DFT results

We ran hybrid DFT (HSE06) on Ga2 S2 Te1 [I41md, tetragonal] (uniaxially strained by +1% along [100]) and found that its calculated band gap is 3.07 eV.

When Co1 Fe1 Ga1 [P63/mmc, hexagonal] is calculated with hybrid DFT (HSE06), the calculated band gap is 0.00 eV.

When Ti4AlN3 MAX phase ((0001)-plane biaxial strain: +1.2%) is calculated with DFT-PBEsol, the lattice constant a is 3.001 Å, the lattice constant c is 23.10 Å, the density is 4.801 g/cm³, the mean distance to the nearest neighbour is 2.175 Å, the shortest distance from N to its first shell of neighbours is 2.060 Å and the longest distance from N to its first shell of neighbours is 2.130 Å. Experiment gives unstrained Ti4AlN3 (P63/mmc) a = 2.988, c = 23.372 Å (Rietveld refinement of neutron and X-ray powder diffraction) and a density of 4.76 g/cm³.

When AlGaO3 [C2/c] is calculated with SOGGA, the electron effective mass is 0.32 m_e.

We ran MS-B86bl on Ag2 Ni1 W3 [P4/mmm, tetragonal] and found that its density of states within about 0.2 eV of the Fermi level is 0.788 states/eV per atom.

When O9 Sc4 Sr3 [R3, rhombohedral] is calculated with hybrid DFT (HSE06), the volume is 13.7 Å³/atom.

We ran DFT (LDA) on C10H8Cl2AgI2N2 [P-1, triclinic] and found that its density of states within about 0.4 eV of the Fermi level is 0.110 states/eV per atom.

We ran rVV10 on Ba2 Cd1 O2 S2 Zn1 [P3m1, trigonal] and found that its formation energy is -1.88 eV/atom.

When Mo3 Ta4 [P6/mmm, hexagonal] is calculated with PET-MAD-S 1.6 (machine-learned potential), the bulk modulus is 213 GPa.

We ran DFT (LDA) on Ge1 Mn1 Rh1 Ti1 [F-43m, cubic] and found that its bulk modulus is 244 GPa.

When Co2 Hf1 Ni1 Si5 [P3m1, trigonal] is calculated with OFR2, the density of states within about 0.2 eV of the Fermi level is 0.378 states/eV per atom.

We ran hybrid DFT (HSE06) on SiO2 [P1] (+2% uniaxial strain along [100], other dimensions held) (remark: doubtful) and found that its hole mass (harmonic mean over directions) is 4.396 m_e.

When Cl2 F1 Pb1 [I4/mmm, tetragonal] is calculated with hybrid DFT (HSE06), the calculated smallest direct gap is 2.402 eV.

When 3R-WS2 (applied [1-100]–[11-20] shear of +4.5%) is calculated with r²SCAN+D3(BJ) (remark: doubtful), the electron effective mass is 0.58 m_e.

When Ti3Se [Cmcm] is calculated with DFT-PBEsol, the elastic Debye temperature is 439.7 K.

We ran DFT-PBEsol on chalcopyrite CdGeAs2 [I-42d, tetragonal] ((110)-plane biaxial strain: +1.5%) and found that its lattice constant a is 5.954 Å, its lattice constant c is 11.50 Å, its density is 5.458 g/cm³, its mean distance to the nearest neighbour is 2.502 Å, its shortest distance from As to its first shell of neighbours is 2.461 Å and its longest distance from As to its first shell of neighbours is 2.645 Å. Experimentally, unstrained CdGeAs2 (chalcopyrite, I-42d) has a = 5.943, c = 11.217 Å (298 K) and a density of 5.6 g/cm³ (298 K, crystalline).

When Ba2 O5 W1 [Pnma, orthorhombic] ((001)-plane biaxial strain: +0.5%) is calculated with DFT (r2SCAN), the calculated band gap is 3.20 eV. In the lab, unstrained Ba2 O5 W1 (Pnma) shows a band gap of 3.9 eV (powder, UV-vis diffuse reflectance).

When MnFe2Si [Fm-3m] is calculated with DFT (r2SCAN), the magnetic moment is 0.75 μB/atom. In experiments on it, the saturation moment per atom is 0.575 μB (saturation magnetization).

When Ag3 Sn1 [P63/mmc, hexagonal] ((10-10)-plane biaxial strain: +1.6%) is calculated with PET-OMat-S (machine-learned potential), the energy relative to the unstrained cell is 2.320 meV/atom and the mean in-plane stress, positive in tension is 1.274 GPa.

When CuAgAl2S3Te [Cm] is calculated with DFT (r2SCAN), the energy relative to the P1 order with 67% unlike pairs is 16.32 meV/atom.

When Co5 Fe2 Ni1 [I4/mmm, tetragonal] is calculated with DFT (LDA) (remark: without LO-TO splitting), the highest zone-center phonon is 309 cm-1.

We ran WC on Ag2 Au1 Cd1 Sc4 [R-3m, rhombohedral] (uniaxially strained by +3% along [0001]) and found that its calculated band gap is 0.00 eV.

When C1 Se2 [Pbcn, orthorhombic] (external pressure of 2 GPa) is calculated with SOGGA11-X, the calculated band gap is 3.96 eV.

We ran MS0 on Cs1 Fe1 Mn1 O6 [P312, trigonal] and found that its largest spin moment on one atom is 2.171 μB.